Calculated properties

crystal & symmetry & case & theory & remark & result & measured \\
\hline
(11-20)-oriented 4H-ZnS surface & P63mc, No. 186 & t_film = 3.8 Å & PBEsol & - & electron affinity 3.18 eV & ZnS (cubic, F-43m): electron affinity = 3.9 eV (298 K) \\
CdI2-type NiO2 & - & substitutional Co on the Ni site, biaxial ε_∥ = -0.5% on (0001), doping level 1/9 & HSE06 & doubtful: the step to a band edge, which was taken from another method's bands, may not hold here & calculated widest gap near the Fermi level 2.191 eV; calculated gap between filled and empty levels 2.191 eV & - \\
NbW2MoSe8 & P3m1, No. 156 & substitutional N on the Se site (site 4 of 8), 1 in every 24 substituted & PBE+D3(BJ) & - & lattice constant a 3.302 Å; lattice constant c 25.38 Å; mean distance from the doped site to its 3 nearest neighbours 2.012 Å; change in volume per atom -0.873 % & - \\
Au5Sb & R32, No. 155 & neutral interstitial N atom, supercell of 24 atoms & PBEsol & - & largest shift of a host atom 0.359 Å & - \\
Al & - & (111)-oriented film, approx. thickness 12 Å, In instead of the outermost Al & LDA & - & work function 4.01 eV & - \\
GaAl3PSb2As & Pm, No. 6 & - & PBE0 & doubtful: it includes the strain energy of another functional's geometry & energy of mixing from GaAl3PAs3 and GaAl3PSb3 in the Pm structure 4.552 meV/atom & - \\
Pb3Ti2SnO9 & Pm, No. 6 & - & SCAN & - & calculated widest gap near the Fermi level 2.377 eV; calculated gap between filled and empty levels 2.377 eV & - \\
CoNi3Si8 & Pm-3m, No. 221 & substitutional Bi on the Si site, 1 in every 16 substituted & PBE & - & substitution energy 3.10 eV & - \\
GeSi2N4 & Imma, No. 74 & - & PBEsol & - & lattice constant a 5.584 Å; lattice constant b 5.604 Å; lattice constant c 7.914 Å & - \\
(001)-oriented Ruddlesden-Popper Ba2SnO4 surface & I4/mmm, No. 139 & t_film = 19.8 Å & PW91 & doubtful: it includes the strain energy of another functional's geometry & surface energy 0.40 J/m² & - \\
NaAlSi & P4/nmm & (100) surface, 4.1 Å film & r2SCAN & - & electron affinity 2.69 eV & - \\
ordered Ge0.5Si0.5P & Cm, No. 8 & - & PET-MAD-S 1.6 (machine-learned potential) & - & volume 16.8 Å³ per atom & - \\
(100)-oriented anatase HfO2 surface & I41/amd, No. 141 & t_film = 8.0 Å & PW91 & - & ionization potential 6.71 eV & - \\
BaSrTi2O6 & Fm-3m & - & AM05 & - & volume 12.3 Å³ per atom & - \\
ordered Si0.5Ge0.375Sn0.125 & P1, No. 1 & substitutional Ga on the Sn site, 1 in every 4 substituted & r2SCAN & - & lattice constant a 3.947 Å; lattice constant b 6.910 Å; lattice constant c 6.930 Å; mean distance from the doped site to its 4 nearest neighbours 2.422 Å; change in volume per atom -1.504 % & - \\
PtGe2 & Pnnm, No. 58 & - & r2SCAN & - & lattice constant a 5.761 Å; lattice constant b 6.215 Å; lattice constant c 2.971 Å; density 10.62 g/cm³; mean distance to the nearest neighbour 2.506 Å; shortest distance between two atoms 2.501 Å & a = 5.779, b = 6.197, c = 2.914 Å (diffraction, on the paper's own axes) \\
K3NaAg8S6 & Cm, No. 8 & - & PET-OMAD-S (machine-learned potential) & - & formation energy -0.47 eV per atom & - \\
(11-20)-oriented ScInAlN3 surface & P3m1, No. 156 & t_film = 6.2 Å & PBEsol & - & ionization potential 4.49 eV & - \\
Hf3ZrS5Se3 & Pm, No. 6 & two-dimensional (2D) nanosheet, 1 monolayer & r2SCAN+rVV10 & - & calculated smallest direct gap 1.143 eV & - \\
brucite H2MgO2 & - & two-dimensional (2D) nanosheet, 4-layer slab & HSE06@PBE & - & electron affinity 0.81 eV & - \\
LiCuBr2 & P-4m2, No. 115 & two-dimensional (2D) nanosheet, 1 monolayer & PBE+D3(BJ)+SOC & - & electron affinity 3.03 eV & - \\
(100)-oriented ordered Sn0.5Ge0.5O2 surface & P-421m, No. 113 & t_film = 4.6 Å & optB88-vdW & doubtful: it includes the strain energy of another functional's geometry & surface energy 1.04 J/m² & - \\
MoTa2VO8 & Cm, No. 8 & - & HSE06 & - & largest spin moment on one atom 1.704 μB & - \\
cristobalite-type BPO4 & I-4, No. 82 & substitutional Si on the B site, 1 in every 8 substituted & r2SCAN & - & lattice constant a 4.433 Å; lattice constant c 6.730 Å; mean distance from the doped site to its 4 nearest neighbours 1.658 Å; change in volume per atom 4.733 % & - \\